Calculated properties

DFT-PBE predicts that TaIr₃O₈ [Cmmm] has an energy of formation of -1.3 eV per atom.
PET-OMAD-S (machine-learned potential) gives cubic cadmium telluride (-1.5% biaxial strain in the (001) plane) a volume of 34 Å³ per atom. In experiments on unstrained CdTe (F-43m), the volume is 34.01 Å³/atom (diffraction).
DFT-PBE gives Na₂Ca₂AsSb [P4mm] a lattice constant a of 5.124 Å, a lattice constant c of 7.525 Å, a density of 2.713 g/cm³ and a mean distance to the nearest neighbour of 2.977 Å.
SevenNet-0+D3(BJ) (machine-learned potential) predicts that Y2InGaO6 [P-6m2] has a lowest optical phonon at the zone centre (negative if imaginary) of 64.83 cm⁻¹.
DFT (LDA) predicts that Al₂B₃N₂P₃ [Cm] has a shortest distance from N to its first shell of neighbours of 1.492 Å and a longest distance from N to its first shell of neighbours of 1.920 Å.
DFT-PBE gives SiPN₃ [Amm2] a lowest optical phonon at the zone centre (negative if imaginary) of 65.73 cm⁻¹, a mean electronic relative permittivity of 4.354 and a long-wavelength refractive index (mean over directions) of 2.087.
DFT-PBE gives HfZr₃O₈ [Amm2] (-3% uniaxial strain along [001]) an energy relative to the unstrained cell of 9.288 meV/atom and a uniaxial stress, positive in tension of -8.803 GPa.
MACE-MPA-0 (machine-learned potential) predicts that TaSi₇C₈ [R3m] has an energy of formation of -0.2 eV per atom.
DFT (r2SCAN) gives a 2D sheet of WTaS₃Te (remark: doubtful) a work function of 5.9 eV.
DFT-PBE gives CdSnO2 [P4/nmm] (at 1.5 GPa) a calculated band gap of 0.0 eV.
vdW-DF-cx gives CsRbCl₂ [P-3m1] (+1% biaxial strain in the (0001) plane) a volume of 39 Å³ per atom.
DFT (r2SCAN) predicts that Mg₂YNbO₆ [Cc] (remark: doubtful) has a mean electron mass of 4.49 electron masses.
DFT-PBE predicts that Mn2GaAl [Pmmm] (spins alternating (001) planes) has a density of states within about 0.4 eV of the Fermi level of 0.945 states/eV per atom, a largest spin moment on one atom of 2.417 μB and an energy relative to the ferromagnetic start of 203.8 meV per Mn atom.
PBE+D3(BJ) gives zinc blende ZnSe [F-43m] a volume of 23 Å³ per atom. When it is measured, the volume is 22.76 Å³/atom (diffraction).
HSE03 predicts that a 2D sheet of antimony trisulfide (Sb₂S₃) has an ionization potential of 5.8 eV.
HSE06@PBE predicts that Cs2MgH2F2 [I4/mmm] (+1.5% uniaxial strain along [001]) has a calculated smallest direct gap of 4.907 eV.